Calculated properties

| formula | symmetry | system | functional | remark | result | observed |
|---|---|---|---|---|---|---|
| Sr2ZnGa3 | Pmm2 | - | PBEsol | doubtful: it relaxed to a cell whose proportions differ from the given one's by over 8%; without LO-TO splitting | top zone-centre optical mode 214 1/cm | - |
| rhombohedral Cl3 H4 N1 Pb1 | R3, #146 | +3.38% [1-100]/[0001] shear strain | HSE06 | - | calculated bandgap energy 3.50 eV | - |
| rhombohedral Ba1 Ge1 Sr1 Zn1 | R3m, #160 | - | PBEsol | - | mean atomic volume 34.1 Å³ per atom | - |
| monoclinic B3 Ga1 In1 P5 | Cm, #8 | keeping the InGaB₃As₅ lattice | r²SCAN | - | avg. NN distance r_NN 2.178 angstrom | - |
| tetragonal Cu1 Ga2 Li1 S4 | I-4, #82 | - | PBEsol | - | formation energy per atom -0.83 eV atom⁻¹ | - |
| tetragonal Al1 Mn1 | P4/mmm, #123 | at a pressure of 10 GPa | rVV10 | - | net magnetic moment μ 0.89 μB/atom | - |
| orthorhombic Nb1 Pt2 | Immm, #71 | biaxial ε_∥ = -0.8%, (001) plane | PET-MAD-S 1.6 (machine-learned potential) | - | mean atomic volume 15.8 Å³ per atom | unstrained Nb1 Pt2 (Immm): volume 15.60 Å³/atom (diffraction) |
| trigonal Ge1 H1 In1 Sr1 | P3m1, #156 | - | PBEsol | - | wavenumber of the lowest-lying optical phonon at the Brillouin zone centre (negative if imaginary) 104.7 1/cm | - |
| orthorhombic Ba1 In1 Pt1 Sn2 | Imm2, #44 | - | HSE06 | - | DOS near E_F (about ±0.2 eV) 0.342 states/eV per atom | - |
| rhombohedral Ga1 N2 Sc1 | R-3m, #166 | +2% uniaxial strain parallel to [0001] | DD-RSH-CAM | - | calculated bandgap energy 2.78 eV | - |
| MgLaYAl | F-43m | - | LDA | - | DOS near E_F (about ±0.2 eV) 0.709 states/eV per atom; average v_F 2.682 10⁵ m/s; G_VRH 32.40 GPa; aggregate Young's modulus Y (VRH) 80.94 GPa; C11 73.83 GPa; C12 43.75 GPa | - |
| tetragonal Ag4 Sb1 Sn1 | P4mm, #99 | - | HISS | - | mean atomic volume 20.9 Å³ per atom | - |
| TlTaF6 | Fm-3m | - | SevenNet-l3i5 (machine-learned potential) | - | formation energy per atom -3.03 eV atom⁻¹ | - |
| rhombohedral Ni1 Sb1 Sn1 | R-3m, #166 | - | PET-OMat-S (machine-learned potential) | - | G_VRH 16.81 GPa; aggregate Young's modulus Y (VRH) 47.00 GPa; C11 97.65 GPa; C12 60.93 GPa; C13 70.85 GPa; C33 89.33 GPa | - |
| monoclinic Mg1 O6 Sb2 | C2/m, #12 | - | r²SCAN | - | electron effective mass m* 0.32 m0 | - |
| trigonal I6 Mg2 V1 | P-31m, #162 | - | HSE06+D3 | - | net magnetic moment μ 0.33 μB/atom | - |
| tetragonal Bi1 I2 Lu1 O2 | P4mm, #99 | - | DD-r2SCANH | - | calculated bandgap energy 3.28 eV | - |
| orthorhombic Ge2 Sc1 | Cmcm, #63 | +3.6% uniaxial strain parallel to [001] | r²SCAN | without LO-TO splitting | top zone-centre optical mode 260 1/cm | - |
| ScSbS2 | C2/c | - | HISS | - | DOS near E_F (about ±0.2 eV) 0.144 states/eV per atom | - |
| rhombohedral Ag2 Au1 Co1 | R3m, #160 | keeping the PtAuAg₂ lattice | HSEsol | - | net magnetic moment μ 0.49 μB/atom | - |
| D022 TaPd₃ | - | - | HSE06 | without LO-TO splitting | top zone-centre optical mode 220 1/cm | - |
| Na2IrNi | R3m | - | rVV10 | without LO-TO splitting | top zone-centre optical mode 210 1/cm | - |
| Ca2CuZn3 | R-3m | - | PBEsol | - | DOS near E_F (about ±0.2 eV) 0.544 states/eV per atom; G_VRH 30.39 GPa; aggregate Young's modulus Y (VRH) 77.85 GPa; C11 101.7 GPa; C12 37.80 GPa; C13 37.67 GPa | - |
| orthorhombic Ge1 Si1 Ti1 | F222, #22 | - | r²SCAN | - | e-ph coupling constant 0.337; electron mean free path at 300 K 10.58 nm | - |